MgLi2 [Fd-3m], +1% biaxial strain in the (001) plane
functional: LDA
remark: without LO-TO splitting
highest-frequency Γ mode without LO–TO splitting: 538 cm^-1

Ba2ZrSnO6 [Fm-3m]
functional: HSE06@PBE
theoretical electronic band gap: 5.52 eV
measured: BaZr0.5Sn0.5O3 (alloy, Pm-3m): band gap = 4.2 eV (UV-vis diffuse reflectance at room temperature)

Ge3Si5 [Cmm2], +1.6% uniaxial strain along [010], other dimensions held
functional: PBE0@PBE
theoretical lowest direct band-gap energy E_dir: 1.496 eV

inverse perovskite Ca3PbO
functional: PBE
cell volume per atom: 23.2 Å^3/atom
measured: volume = 22.77 Å³/atom (diffraction)

TiSi2O6 [C2], +2% biaxial strain in the (100) plane, other dimensions held
functional: r2SCAN
remark: doubtful
electron effective mass m*: 5.41 m₀

Cd4SeTe3 [P3m1], +2% biaxial strain in the (0001) plane, other dimensions held
functional: PBE
mean nearest-neighbor separation: 2.832 Å
distance from cadmium to the closest atom in its first coordination shell: 2.712 Å
d_max from Cd to its first coordination shell: 2.898 Å

lead fluoride (PbF2) [P4_12_12]
functional: PBEsol
theoretical lowest direct band-gap energy E_dir: 4.224 eV
measured: PbF2 (cubic, Fm-3m): band gap = 5.0 eV

La2FeSnS6 [Fm-3m]
functional: LAK
electronic density of states near the Fermi level (within about 0.2 eV): 0.368 states/eV per atom
spin polarization near the Fermi level: -64.09 %
max. atomic spin moment m_s: 3.326 μ_B

RuCuAl12 [Amm2]
functional: r2SCAN
electronic density of states near the Fermi level (within about 0.4 eV): 0.384 states/eV per atom

Mg4GeSiO8 [P3m1]
functional: PBEsol
electron effective mass m*: 0.41 m₀

ZrTiVN3 [P3m1], +1.6% uniaxial strain along [1-100], other dimensions held
functional: MS2
electronic density of states near the Fermi level (within about 0.2 eV): 0.513 states/eV per atom

CdGeSb2Se5 [P3m1], -0.5% biaxial strain in the (0001) plane
functional: rev-vdW-DF2
cell volume per atom: 25.2 Å^3/atom

Sn5SiGe6 [P3m1], -2% biaxial strain in the (11-20) plane
functional: MS2
direction-averaged in-plane stress σ_ip (positive for tension): -2.608 GPa

Cd5SeTe4 [R3m]
functional: PBE
cell volume per atom: 35.2 Å^3/atom

InAl2BP4 [P3m1], -0.75% uniaxial strain along [0001]
functional: GFN1-xTB (tight binding)
elastic strain energy: 0.554 meV/atom
uniaxial stress (+ tensile, − compressive): -1.153 GPa

ZrW2TiSi4 [Pmm2]
functional: LDA
unit-cell edge length a: 2.975 Å
cell parameter along the b axis: 7.957 Å
unit cell dimension c: 5.127 Å
mass density: 8.471 g/cm³
mean nearest-neighbor separation: 2.572 Å